Computed values

When zinc-blende ZnSe is calculated with GW (G0W0@PBE), the calculated band gap is 2.36 eV. Experiment gives it a band gap of 2.69 eV (direct).
We ran GGA-PBEsol on ζ′-Au5Sn (+0.8% [0001] uniaxial strain) and found that its lattice constant a is 5.053 Å, its lattice constant c is 14.59 Å, its density is 17.04 g/cm³, its mean distance to the nearest neighbour is 2.895 Å, its shortest distance from Sn to its first shell of neighbours is 2.918 Å and its longest distance from Sn to its first shell of neighbours is 2.965 Å. Measurements on unstrained Au5Sn (ζ', hcp, R32) find a density of 17.08 g/cm³. Measurements on unstrained Au5Sn (R32) find a = 5.092, c = 14.333 Å (diffraction).
We ran GGA-PBE on Nb2CSn MAX phase [P63/mmc] and found that its energy of formation is -0.50 eV/atom.
We ran r²SCAN on NaCl-type hafnium carbide (biaxially strained by +1% in the (001) plane) and found that its resistivity from phonons at 300 K (in the basal plane) is 14.55 μΩ cm, its resistivity from phonons at 300 K (along c) is 13.52 μΩ cm, its electron-phonon coupling constant λ is 0.199 and its electrons' mean free path at 300 K is 22.80 nm. In experiments on unstrained HfC (Fm-3m), the resistivity is 37 μΩ cm (295 K, handbook value). In experiments on unstrained HfC (rock salt, Fm-3m), the resistivity is 45 μΩ cm.
When rock-salt SrS [Fm-3m] (+3% biaxial strain in the (111) plane) is calculated with r²SCAN, the volume is 28.7 Å³/atom. As measured, unstrained SrS (Fm-3m) has a volume of 27.14 Å³/atom (diffraction).
When K2MgC2O6 [R-3m] is calculated with HSE06@PBE, the calculated band gap is 6.24 eV.
We ran r²SCAN on CsCl-type ScAg and found that its phonon-limited resistivity at 300 K is 19.2 μΩ cm.
When cubic silver [Fm-3m] is calculated with GGA-PBEsol, the electron-phonon coupling constant λ is 0.121 and the electrons' mean free path at 300 K is 52.68 nm. Experiment gives it an electron–phonon coupling constant of 0.11 (tunnelling).
We ran GGA-PBE on epsilon-titanium hydride and found that its density of states within about 0.2 eV of the Fermi level is 0.403 states/eV per atom, its mean Fermi velocity is 2.400 10⁵ m/s, its shear modulus (Hill average) is 22.18 GPa, its Young's modulus (Hill average) is 63.21 GPa, its elastic constant C11 is 217.6 GPa and its elastic constant C12 is 104.9 GPa.
We ran GGA-PBEsol on hexagonal TaW2CN2 [P-6m2] (in the TaNb2CN2 lattice) and found that its resistivity from phonons at 300 K (in the basal plane) is 21.13 μΩ cm, its resistivity from phonons at 300 K (along c) is 20.12 μΩ cm, its electron-phonon coupling constant λ is 0.431 and its electrons' mean free path at 300 K is 6.694 nm.
When PbFCl-type SrFI is calculated with PET-OMAD-S (machine-learned potential), the lowest optical phonon at the zone centre (negative if imaginary) is 54.53 cm⁻¹.
We ran GGA-PBEsol on tetragonal CoCu2Al [P4/mmm] and found that its volume is 11.4 Å³/atom.